First-principles data

crystal  space group  system  functional  remark  EA [eV]  expt.
BiSr<sub>2</sub>  I4/mmm  (100) facet, 5.0 Å film  PBE+D3  -  1.90  -
chalcopyrite copper gallium telluride  -  (110) facet, 8.6 Å film  HSE06  -  3.67  -
SnS2  I-42d  (110) surface, 12.2 Å film  PBEsol  -  4.97  SnS2 (P-3m1): electron affinity 4.2 eV
3C-SiC  F-43m  (110) surface, 7.7 Å film, hydrogen-capped  optB88-vdW  -  3.12  -
ordered Ga<sub>0.5</sub>Al<sub>0.5</sub>P  R3m  (11-20) facet, 5.8 Å film  HSE06@PBE  -  4.82  -
ZrSiC<sub>2</sub>  R3m  (11-20) facet, 6.6 Å film  HSE06  -  2.52  -
AlB<sub>2</sub>N<sub>3</sub>  I-4m2  (100) facet, 8.1 Å film  PW91  -  3.96  -
scandium oxide (Sc<sub>2</sub>O<sub>3</sub>)  P-3m1  (0001) facet, 5.5 Å film  PBE  -  3.07  -
ilmenite NaSbO3  R-3  (10-11) surface, 13.5 Å film  PBE+D3(BJ)  -  4.63  -
zinc oxide (ZnO)  P4<sub>2</sub>/mnm  (100) facet, 11.0 Å film  r²SCAN  -  4.34  ZnO (hexagonal, P63mc): electron affinity 4.57 eV
Bi<sub>3</sub>SbSe<sub>2</sub>Te<sub>4</sub>  Pm  2D sheet, 2 layers  PBE+D3(BJ)  doubtful  4.45  -
ordered Mg<sub>0.2</sub>Zn<sub>0.8</sub>O  I4/mmm  (110) facet, 8.5 Å film  r²SCAN+D3(BJ)-ATM  -  3.38  Mg0.2Zn0.8O (P63mc): electron affinity 3.7 eV (film, UPS and UV-vis Tauc gap)
SnSSe  C2/m  2D sheet, 2 layers  LDA  -  5.46  -
tetragonal scheelite bismuth vanadate  I4<sub>1</sub>/a  (001) facet, 11.6 Å film  PBE+U  -  4.72  -
indium monotelluride (InTe)  R3m  2D sheet, 1 layer  PBE+D3(BJ)  -  3.85  -
zinc-blende cadmium selenide  F-43m  (110) facet, 6.4 Å film  PBE  -  3.92  CdSe (P63mc): electron affinity 4.95 eV (approximate value)
zinc-blende gallium phosphide  -  (110) facet, 11.7 Å film  PBE  -  4.12  electron affinity 3.45 eV (single crystal, (110) face, cleaved surface, approximate preliminary value, photoemission)
Pb3Se2Te  Immm  (001) surface, 19.8 Å film  LDA  -  4.52  -
T2-Al<sub>2</sub>MgC<sub>2</sub>  -  (10-11) facet, 10.5 Å film  PW91  -  1.93  -
PdPtSe<sub>4</sub>  P2<sub>1</sub>/c  (010) facet, 8.9 Å film  HSE06@PBE  -  4.40  -
AlBN<sub>2</sub>  -  film with its surfaces parallel to the (11-20) planes, about 7 Å thick ({110} on the underlying cubic axes), with As for the outermost Al  optB88-vdW  -  3.66  -
wurtzite zinc selenide  -  (10-10) facet, 10.4 Å film  PBEsol  -  3.96  ZnSe (cubic, F-43m): electron affinity 4.09 eV
zinc-blende CdS  F-43m  (110) surface, 6.2 Å film  r²SCAN  -  3.95  CdS (P63mc): electron affinity 4.66 eV (photoemission ionisation energy minus band gap)
gallium nitride (GaN)  -  film with its surfaces parallel to the (10-10) planes, about 8 Å thick, with In for the outermost Ga  TPSS  -  4.32  -